First-principles data

| Crystal | Space group | System | Theory | Atomic volume [Å³ per atom] | experimental value |
|---|---|---|---|---|---|
| Co2Pd2SbAs | P4mm | - | HISS | 14.4 | - |
| FePd₂Zr | I4/mmm | - | PBEsol | 15.2 | - |
| Pb₅Se₆Sn | P3̄m1 | +2% isotropic strain within the (112̄0) plane | HSE06 | 29.7 | - |
| ordered Cd₀.₈Zn₀.₂Se | I4̄ | -1.2% isotropic strain within the (001) plane | r2SCAN | 27.3 | - |
| HfN₄TiV | Cmc2₁ | - | PET-OMat-S (machine-learned potential) | 10.1 | - |
| GaCoF6 | R-3 | - | r2SCAN | 11.6 | - |
| BrCN | R3m | - | rVV10 | 21.2 | - |
| KOsAlH6 | P312 | - | r2SCAN | 11.5 | - |
| nitrogen monoxide | P2₁/c | - | rev-vdW-DF2 | 13.4 | - |
| ordered Zr₀.₅Ti₀.₅MoSi | Pmn2₁ | - | PBEsol | 15.7 | - |
| AlLaOSi | P6₃mc | external pressure of 7.5 GPa | PBEsol | 18.0 | - |
| Li₂SiTe₃ | Imm2 | - | HSE06 | 29.3 | - |
| ordered Mg₀.₄Cd₀.₆S | I4̄m2 | - | HSE06 | 24.3 | - |
| GeTiV | P6̄2m | - | PET-OMat-S (machine-learned potential) | 15.3 | - |
| O₁₂WY₆ | R3̄ | external pressure of 12 GPa | PBEsol | 12.4 | O12WY6 (R-3) at ambient pressure: volume = 13.48 Å³/atom (diffraction) |
| AlFeOsTi | F4̄3m | - | PET-OMat-S (machine-learned potential) | 13.5 | - |
| HfS3 | Cmcm | - | r²SCAN+D3(BJ) | 20.6 | - |
| Hf6MoSi | Pm-3 | - | LDA | 18.6 | - |
| monoclinic Cu2GeS3 | Cc | -3% biaxial strain in the (100) plane | SevenNet-0 (machine-learned potential) | 18.2 | - |
| Al₆AuNiPt₂ | P3m1 | - | HSE06 | 15.6 | - |
| alpha-titanium aluminium carbide 312 | - | - | r2SCAN | 12.7 | - |
| Ge₄Hf₃ | Cmcm | - | r2SCAN | 18.2 | - |
| hexagonal Sb₂Te | - | ε_[112̄0] = -1.5%, uniaxial | rVV10 | 33.7 | - |
| Al₂O₇Ti₂ | C2/c | ε_[001] = +0.75%, uniaxial | rigid-ion Morse (force field) | 12.1 | - |
| La2TiN2S2 | I4/mmm | - | PET-OMAD-S (machine-learned potential) | 17.2 | - |
| Mo₂Si₄TaTi | Pmm2 | -1.2% isotropic strain within the (100) plane | PBEsol | 14.5 | - |
| L21 Cu₂MnSb | - | - | PET-OMat-S (machine-learned potential) | 15.7 | - |
| HgMg₂Sn₂Te₅ | Cm | - | PET-OMAD-S (machine-learned potential) | 28.1 | - |
| Al₄AsGa₂P₅ | P3m1 | - | r2SCAN | 20.8 | - |
| Ba₃Fe₂NbS₉ | P3̄m1 | - | PET-OMat-S (machine-learned potential) | 22.3 | - |
| Pb4CdS5 | I4 | - | PET-OMAD-S (machine-learned potential) | 24.6 | - |
| Mg3Pd4Al | I4/mmm | - | PET-MAD-S 1.6 (machine-learned potential) | 15.3 | - |